As measured, Ba2ZnTeO6 (12-layer polytype, R-3m) has a bulk modulus of 108 GPa (powder, synchrotron X-ray diffraction in a diamond anvil cell with neon). At the r2SCAN meta-GGA level, Ba<sub>2</sub>ZnTeO<sub>6</sub> [C2/m, No. 12] shows a B<sub>0</sub> of 116 GPa.
According to r2SCAN meta-GGA, Sr<sub>2</sub>Ca<sub>2</sub>As<sub>2</sub>O [I4/mmm, No. 139] has a B<sub>0</sub> of 57 GPa.
At the r2SCAN meta-GGA level, Sc8C2N3 [C2/m] shows a B<sub>0</sub> of 130 GPa.
At the r2SCAN meta-GGA level, Sn2OF5 [C2/m] shows a B<sub>0</sub> of 57 GPa.
According to r²SCAN+D4, SiSe [Pnma, No. 62] has a B<sub>0</sub> of 23 GPa.
At the r2SCAN meta-GGA level, LiPdBi<sub>2</sub> [P-3m1, No. 164] shows a B<sub>0</sub> of 43 GPa.
At the r2SCAN meta-GGA level, Zn<sub>2</sub>Ge<sub>2</sub>AsP<sub>3</sub> [C2, No. 5] shows a B<sub>0</sub> of 81 GPa.
At the r2SCAN meta-GGA level, HfBi [Cmcm] shows a B<sub>0</sub> of 94 GPa.
At the r²SCAN+rVV10 level, K<sub>5</sub>Hg<sub>2</sub>Te<sub>5</sub> [C2/m, No. 12] shows a B<sub>0</sub> of 20 GPa.
At the r²SCAN+U level, MgMn2Rh2O8 [Imm2] shows a B<sub>0</sub> of 141 GPa.
According to r²SCAN+U, CaV2(PO4)2F2 [C2] has a B<sub>0</sub> of 92 GPa.
According to r2SCAN meta-GGA, ScNiSi [Pnma, No. 62] has a B<sub>0</sub> of 142 GPa.
At the r2SCAN meta-GGA level, CdGaON [Pmc2<sub>1</sub>, No. 26] shows a B<sub>0</sub> of 135 GPa.
According to r2SCAN meta-GGA, Th5AsS4 [Immm] has a B<sub>0</sub> of 118 GPa.
At the r2SCAN meta-GGA level, Zr<sub>2</sub>S<sub>3</sub> [C2/m, No. 12] shows a B<sub>0</sub> of 84 GPa.
According to r²SCAN+U, Tl<sub>2</sub>Ni<sub>3</sub>F<sub>8</sub> [C2/m, No. 12] has a B<sub>0</sub> of 37 GPa.
At the r2SCAN meta-GGA level, SrPbGeO<sub>5</sub> [P-1, No. 2] shows a B<sub>0</sub> of 94 GPa.
At the r2SCAN meta-GGA level, Zr<sub>3</sub>Be<sub>2</sub>B<sub>4</sub> [P-62m, No. 189] shows a B<sub>0</sub> of 195 GPa.
At the r²SCAN+rVV10 level, KAgCO<sub>3</sub> [Ibca, No. 73] shows a B<sub>0</sub> of 46 GPa.
At the r2SCAN meta-GGA level, normal spinel MnGa<sub>2</sub>O<sub>4</sub> shows a B<sub>0</sub> of 186 GPa.
At the r²SCAN+rVV10 level, InSbSe [P-3m1] shows a B<sub>0</sub> of 25 GPa.
According to r²SCAN+rVV10, Ac<sub>3</sub>SnSe<sub>2</sub> [P-3m1, No. 164] has a B<sub>0</sub> of 55 GPa.
According to r2SCAN meta-GGA, SmZrF7 [P21] has a B<sub>0</sub> of 51 GPa.
According to r2SCAN meta-GGA, Y<sub>2</sub>NiZnSi<sub>2</sub> [P-6m2, No. 187] has a B<sub>0</sub> of 100 GPa.
According to DFT (PBEsol), SrTi<sub>2</sub>As<sub>2</sub>O [P4/mmm, No. 123] has a B<sub>0</sub> of 85 GPa.
At the r2SCAN meta-GGA level, Ni2Pa3B2N3 [I4/mmm] shows a B<sub>0</sub> of 237 GPa.
At the r2SCAN meta-GGA level, GdCuO2 [R-3m] shows a B<sub>0</sub> of 123 GPa.
At the r2SCAN meta-GGA level, Ti<sub>2</sub>WSi<sub>2</sub> [P4/mbm, No. 127] shows a B<sub>0</sub> of 192 GPa.
According to r2SCAN meta-GGA, Ti<sub>3</sub>GaC [Pm-3m, No. 221] has a B<sub>0</sub> of 164 GPa.
At the r2SCAN meta-GGA level, MnRu [Pm-3m] shows a B<sub>0</sub> of 207 GPa.
At the r2SCAN meta-GGA level, ZrAs<sub>2</sub> [Pnma, No. 62] shows a B<sub>0</sub> of 117 GPa.
In experiments on RbBr (Fm-3m), the bulk modulus is 16 GPa (4.2 K). According to r2SCAN meta-GGA, B1 RbBr has a B<sub>0</sub> of 14 GPa.